Simulation summary

AlGa2N3 (P3m1), +3% [0001] uniaxial strain, lateral dimensions fixed by HLE17 -> computed band gap 2.52 eV [experiment: AlGa2N3 (alloy, P63mc): band gap 4.09 eV (film, photoluminescence peak)]